First-principles data

formula	symmetry	system	method	compression modulus [GPa]	expt.
hexagonal KPdPtZn3	No. 187	-	DFT-r2SCAN	76	-
Cu3Au-type HfRh3	-	-	DFT-r2SCAN	240	-
orthorhombic KCoO2	No. 63	-	r2SCAN+rVV10	44	-
monoclinic Ge5As4	No. 12	-	DFT-r2SCAN	22	-
tetragonal EuAu2Ge2	No. 139	-	DFT-r2SCAN	83	-
LaIrSi	P213	-	DFT-PBE	111	-
tetragonal RhPd4Zn5	No. 83	spin polarization neglected	DFT-r2SCAN	169	-
MgZr2Nb5	P4/mmm	-	DFT-r2SCAN	102	-
hexagonal Hf3Ta3Ga2B	No. 189	spin polarization neglected	DFT-r2SCAN	168	-
FeVO4-II	-	-	r2SCAN+U	101	FeVO4 (P2/c): bulk modulus = 174 GPa (high-pressure powder XRD)
Be3P2	I-42d	-	DFT-r2SCAN	93	-
rhombohedral Ti3Nb3Sb2	No. 155	-	DFT-PBE	144	-
RbAuF6	R-3	-	r2SCAN+rVV10	24	-
TiMn2 Laves phase	-	-	DFT-r2SCAN	87	-
C14 ReBe2	-	-	DFT-r2SCAN	255	-
SrEuCo4P4	P4/mmm	-	DFT-r2SCAN	88	-
ThRuSe3	Pnma	-	r2SCAN+rVV10	100	-
TiNiBe	Pnma	no spin	DFT-r2SCAN	158	-
triclinic TlSbSe2	No. 2	-	DFT-r2SCAN	21	-
rhombohedral NaGaO2	No. 166	-	DFT-r2SCAN	137	-
CaAuGa	Pnma	-	DFT-r2SCAN	72	-
orthorhombic Ti2TaN3	No. 71	-	DFT-r2SCAN	311	-
Cs2UO4	I4/mmm	no spin	r2SCAN+rVV10	56	-
tetragonal TlInSnTe4	No. 82	-	r2SCAN+rVV10	16	-